{"formula": "Ga5InN6", "sg": "P3m1", "xc": "DFT-r2SCAN", "atomic volume [Å³ per atom]": 12.0}
{"formula": "cubic perovskite CaCsCl3", "sg": "Pm-3m, cubic", "xc": "PBE+D3", "bulk modulus B_0 [GPa]": 28, "experimental value": "bulk modulus = 25.3 GPa (cubic perovskite, 290 K, high-pressure neutron powder diffraction)"}
{"formula": "WTa2CN2", "sg": "Pm, monoclinic", "xc": "PET-MAD-S 1.6 (machine-learned potential)", "lowest q = 0 optical phonon frequency ν_opt (minus sign if imaginary) [cm^-1]": 143.6}
{"formula": "TaNbS5", "sg": "Pmm2", "xc": "MACE-MPA-0 (machine-learned potential)", "lowest q = 0 optical phonon frequency ν_opt (minus sign if imaginary) [cm^-1]": -57.03}
{"formula": "Zr5C2N3", "sg": "R-3m, rhombohedral", "case": "-1.5% biaxial strain in the (0001) plane", "xc": "PET-OMAD-S (machine-learned potential)", "atomic volume [Å³ per atom]": 11.9}
{"formula": "Ni2Cu3", "sg": "C2/m", "case": "-1% biaxial strain in the (001) plane", "xc": "DFT-PBE", "remark": "doubtful", "electronic density of states near the Fermi level (within about 0.2 eV) [states/eV per atom]": 0.753}
{"formula": "CaKCO3F", "sg": "P-6m2, hexagonal", "xc": "vdW-DF-cx", "remark": "doubtful", "direction-averaged hole mass m_h (harmonic mean) [m_0]": 1.582}
{"formula": "ZnO", "sg": "F-43m", "case": "-4.5% biaxial strain in the (110) plane", "xc": "PBE0@PBE", "calculated minimum vertical band gap [eV]": 3.134, "experimental value": "unstrained ZnO (zinc blende, F-43m): band gap = 3.27 eV"}
{"formula": "InScO3", "sg": "R32, rhombohedral", "case": "+1% biaxial strain in the (0001) plane", "xc": "PBE0", "calculated minimum vertical band gap [eV]": 5.309}
{"formula": "ordered Ge0.5Si0.5O2", "sg": "P-421m, tetragonal", "xc": "DFT-HSE06", "calculated electronic band gap [eV]": 4.88}
{"formula": "MnCuRbN2", "sg": "P-4m2, tetragonal", "xc": "DFT-PBE", "electronic density of states near the Fermi level (within about 0.2 eV) [states/eV per atom]": 0.403, "spin polarization P close to the Fermi level [%]": 86.64, "maximum site-projected spin moment [μB]": 2.956}
{"formula": "HfSTe", "sg": "P3m1, trigonal", "xc": "PBE+D3(BJ)", "cell parameter a [Å]": 3.735, "unit-cell parameter c [Å]": 6.242, "calculated density [g/cm3]": 7.448, "mean distance to the closest neighbouring atom [Å]": 2.647, "minimum distance from S to its nearest neighbors [Å]": 2.530, "longest S–X distance (X = first-shell neighbor) [Å]": 2.530}
{"formula": "orthorhombic ZnGeN2", "sg": "Pna21", "case": "-1.5% biaxial strain in the (001) plane", "xc": "DFT-PBEsol", "cell parameter a [Å]": 5.377, "cell parameter along the b axis [Å]": 6.324, "unit-cell parameter c [Å]": 5.239, "calculated density [g/cm3]": 6.191, "mean distance to the closest neighbouring atom [Å]": 1.892, "minimum distance from Zn to its nearest neighbors [Å]": 1.995, "experimental value": "ZnGeN2 (Pna21): a = 5.45 Å (powder, neutron diffraction, on the paper's own axes)"}
{"formula": "Bi8Te9", "sg": "R-3m, rhombohedral", "xc": "PBE+D3(BJ)", "atomic volume [Å³ per atom]": 33.7, "experimental value": "volume = 34.02 Å³/atom (diffraction)"}
{"formula": "Al3AsSb2", "sg": "I-4m2, tetragonal", "xc": "DFT-PBEsol", "direction-averaged hole mass m_h (harmonic mean) [m_0]": 0.181, "Voigt–Reuss–Hill shear modulus [GPa]": 31.34, "VRH Young's modulus [GPa]": 79.85, "elastic tensor component C11 [GPa]": 107.1, "elastic tensor component C12 [GPa]": 25.67}
{"formula": "Tl2Pb2FeO6", "sg": "I4/mmm", "xc": "vdW-DF-cx", "electronic density of states near the Fermi level (within about 0.4 eV) [states/eV per atom]": 0.398, "spin polarization P close to the Fermi level [%]": -16.68, "maximum site-projected spin moment [μB]": 2.713}